Computed values

At the GGA-PBE level, Fe2CoPd (space group P4/mmm) (-2.4% biaxial strain in the (001) plane) shows an a-axis length of 2.677 Å, a unit-cell edge length c of 6.959 Å, a theoretical density of 9.227 g/cm3, a mean distance to the closest neighbouring atom of 2.509 Å, a minimum first-shell distance around Fe of 2.453 Å and a maximum first-shell Fe–neighbour separation r_max of 3.122 Å.
At the r²SCAN level, NbW2Mo3 (space group C2/m) (-1.6% (010) biaxial strain) shows an a-axis length of 9.370 Å, a length of lattice vector b of 4.574 Å, a unit-cell edge length c of 5.413 Å, a theoretical density of 13.10 g/cm3, a mean distance to the closest neighbouring atom of 2.702 Å and a minimum first-shell distance around W of 2.699 Å.
According to GGA-PBEsol, Pt2NiPdGe2Si2 (space group Pm) has an a-axis length of 5.492 Å, a length of lattice vector b of 3.553 Å, a unit-cell edge length c of 6.049 Å, a theoretical density of 10.64 g/cm3, a mean distance to the closest neighbouring atom of 2.401 Å and a conventional unit cell angle β of 90.10 deg.
According to GGA-PBEsol, VCo2NiSi2 (space group P21/m) (-1% axial strain in the [001] direction) has an a-axis length of 5.562 Å, a length of lattice vector b of 3.551 Å, a unit-cell edge length c of 6.804 Å, a theoretical density of 7.010 g/cm3, a mean distance to the closest neighbouring atom of 2.285 Å and a minimum first-shell distance around Co of 2.208 Å.
At the GGA-PBE level, HfZr2TaN4 (space group P3m1) (-1.5% (0001) biaxial strain) shows an a-axis length of 3.073 Å, a unit-cell edge length c of 22.26 Å, a theoretical density of 10.90 g/cm3, a mean distance to the closest neighbouring atom of 2.235 Å, a minimum first-shell distance around N of 2.210 Å and a maximum first-shell N–neighbour separation r_max of 2.317 Å.
According to PBE+D3(BJ), ordered Cd0.5Hg0.5I2 (space group P-4m2) has an a-axis length of 4.401 Å, a unit-cell edge length c of 12.47 Å, a theoretical density of 5.642 g/cm3 and a mean distance to the closest neighbouring atom of 2.826 Å.
According to PBE+D3(BJ), ZrWS4 (space group P-6m2) (+1% (0001) biaxial strain) has an a-axis length of 3.361 Å, a unit-cell edge length c of 12.02 Å, a theoretical density of 5.694 g/cm3, a mean distance to the closest neighbouring atom of 2.492 Å, a minimum first-shell distance around S of 2.456 Å and a maximum first-shell S–neighbour separation r_max of 2.528 Å.
At the PBE+U level, Gd2Fe5Si8 (space group P-3m1) shows an a-axis length of 3.877 Å and a unit-cell edge length c of 16.45 Å.
According to GGA-PBE, Y2Sc3AlN6 (space group C2/m) (at 15 GPa) has an a-axis length of 5.531 Å, a length of lattice vector b of 9.490 Å, a unit-cell edge length c of 5.510 Å, a theoretical density of 5.185 g/cm3, a mean distance to the closest neighbouring atom of 2.171 Å and a minimum first-shell distance around N of 2.108 Å.
According to PBE+U, Sr2LuNi3O7 (space group Pmm2) has an a-axis length of 3.884 Å, a length of lattice vector b of 11.31 Å and a unit-cell edge length c of 3.779 Å.
At the PBE+D3(BJ) level, GeSSe (space group P3m1) (+1% axial strain in the [11-20] direction) shows an a-axis length of 3.500 Å, a unit-cell edge length c of 11.71 Å, a theoretical density of 4.877 g/cm3, a mean distance to the closest neighbouring atom of 2.488 Å, a minimum first-shell distance around S of 2.433 Å and a maximum first-shell S–neighbour separation r_max of 2.457 Å. Experiment gives unstrained GeSSe (α) a density of 4 g/cm³.
According to GGA-PBEsol, CuPt-ordered In2AsSb (space group R3m) (-0.75% biaxial strain in the (10-10) plane) has an a-axis length of 4.473 Å, a unit-cell edge length c of 21.72 Å, a theoretical density of 5.684 g/cm3, a mean distance to the closest neighbouring atom of 2.677 Å, a minimum first-shell distance around Sb of 2.767 Å and a maximum first-shell Sb–neighbour separation r_max of 2.810 Å.
At the GGA-PBEsol level, KLaTi2O6 (space group Pmm2) shows an a-axis length of 3.886 Å, a length of lattice vector b of 7.804 Å, a unit-cell edge length c of 3.887 Å, a theoretical density of 5.208 g/cm3, a mean distance to the closest neighbouring atom of 2.088 Å and a minimum first-shell distance around O of 1.903 Å.
According to GGA-PBE, SnWO5 (space group I4mm) has an a-axis length of 5.341 Å, a unit-cell edge length c of 9.383 Å, a theoretical density of 4.747 g/cm3 and a mean distance to the closest neighbouring atom of 1.872 Å.
At the GGA-PBE level, zinc-blende CdTe (space group F-43m) (-4.5% axial strain in the [111] direction) shows an a-axis length of 6.579 Å, a theoretical density of 5.611 g/cm3, a mean distance to the closest neighbouring atom of 2.827 Å, a minimum first-shell distance around Te of 2.827 Å, a maximum first-shell Te–neighbour separation r_max of 2.858 Å and an average strain perpendicular to the loading direction of 1.306 %. Experiment gives unstrained CdTe (F-43m) a density of 5.85 g/cm³ (polycrystal, hot-pressed). Experiment gives unstrained CdTe (cubic, F-43m) a = 6.481 Å.
At the GGA-PBEsol level, a freestanding sheet of ZrRe2O8 shows an a-axis length of 5.892 Å.
At the GGA-PBEsol level, calcite-type InBO3 (space group R-3c) (-0.5% biaxial strain in the (0001) plane) shows an a-axis length of 4.832 Å, a unit-cell edge length c of 15.54 Å, a theoretical density of 5.505 g/cm3, a mean distance to the closest neighbouring atom of 1.538 Å, a minimum first-shell distance around B of 1.381 Å and a maximum first-shell B–neighbour separation r_max of 1.381 Å. Experimentally, unstrained InBO3 (R-3c) has a = 4.822, c = 15.438 Å (296 K, diffraction).
According to GGA-PBE, Hf2SnSiO8 (space group I-4m2) (-1.5% (001) biaxial strain) has an a-axis length of 6.646 Å, a unit-cell edge length c of 6.482 Å, a theoretical density of 7.329 g/cm3, a mean distance to the closest neighbouring atom of 1.842 Å, a minimum first-shell distance around Si of 1.656 Å and a maximum first-shell Si–neighbour separation r_max of 1.656 Å.
According to GGA-PBEsol, W2MoSi6 (space group C2/m) has an a-axis length of 8.455 Å, a length of lattice vector b of 3.205 Å, a unit-cell edge length c of 9.607 Å, a theoretical density of 8.714 g/cm3, a mean distance to the closest neighbouring atom of 2.592 Å and a conventional unit cell angle β of 112.3 deg.
At the GGA-PBEsol level, BaPI (space group Cc) (-1.2% (100) biaxial strain) shows an a-axis length of 9.997 Å, a length of lattice vector b of 4.874 Å, a unit-cell edge length c of 9.300 Å, a theoretical density of 4.734 g/cm3, a mean distance to the closest neighbouring atom of 2.849 Å and a minimum first-shell distance around Ba of 3.304 Å.
At the GGA-PBEsol level, GeSiN2O (space group P21) shows an a-axis length of 5.372 Å, a length of lattice vector b of 4.988 Å, a unit-cell edge length c of 5.388 Å, a theoretical density of 3.725 g/cm3 and a mean distance to the closest neighbouring atom of 1.699 Å.
According to rev-vdW-DF2, Pb4SSe2Te (space group Pmm2) (-4.5% (001) biaxial strain) has an a-axis length of 4.198 Å, a length of lattice vector b of 13.43 Å, a unit-cell edge length c of 4.228 Å, a theoretical density of 7.988 g/cm3, a mean distance to the closest neighbouring atom of 2.913 Å and a minimum first-shell distance around Pb of 2.775 Å.
According to GGA-PBE, wurtzite GaAs (space group P63mc) (at 1 GPa) has an a-axis length of 4.045 Å, a unit-cell edge length c of 6.664 Å, a theoretical density of 5.087 g/cm3, a mean distance to the closest neighbouring atom of 2.482 Å, a minimum first-shell distance around Ga of 2.482 Å and a maximum first-shell Ga–neighbour separation r_max of 2.493 Å. When GaAs (F-43m) at ambient pressure is measured, the density is 5.34 g/cm³ (single crystal). When GaAs (P63mc) at ambient pressure is measured, a = 3.989, c = 6.564 Å (powder).
At the GGA-PBE level, β-brass (CuZn) shows an a-axis length of 2.959 Å, a theoretical density of 8.261 g/cm3, a mean distance to the closest neighbouring atom of 2.563 Å, a minimum first-shell distance around Zn of 2.563 Å and a maximum first-shell Zn–neighbour separation r_max of 2.563 Å. As measured, it has a = 2.958 Å and a density of 8.32 g/cm³ (zhanghengite, calculated from X-ray cell).